DFT results

nantokite (copper(I) chloride)
functional: revTPSS
bulk modulus: 56 GPa
observed: bulk modulus = 39.3 GPa (sphalerite)

cubic SrVO3 (Pm-3m, #221), moments aligned ferromagnetically
functional: DFT-PBEsol
density of states within about 0.4 eV of the Fermi level: 0.336 states/eV per atom
spin polarisation near the Fermi level: 10.21 %

Mn3Co3Ga2N2 (Pmmm, #47), -2% biaxial strain parallel to (100)
functional: DFT-PBEsol
lattice constant a: 3.744 Å
lattice constant b: 3.639 Å
lattice constant c: 7.256 Å
density: 8.552 g/cm³
mean distance to the nearest neighbour: 1.973 Å
shortest distance from Co to its first shell of neighbours: 1.800 Å

cubic SrZrO3 (Pm-3m), at 4.5 GPa
functional: DFT-PBEsol
volume: 13.7 Å³ per atom
observed: SrZrO3 (Pnma) at ambient pressure: volume = 13.79 Å³/atom (diffraction)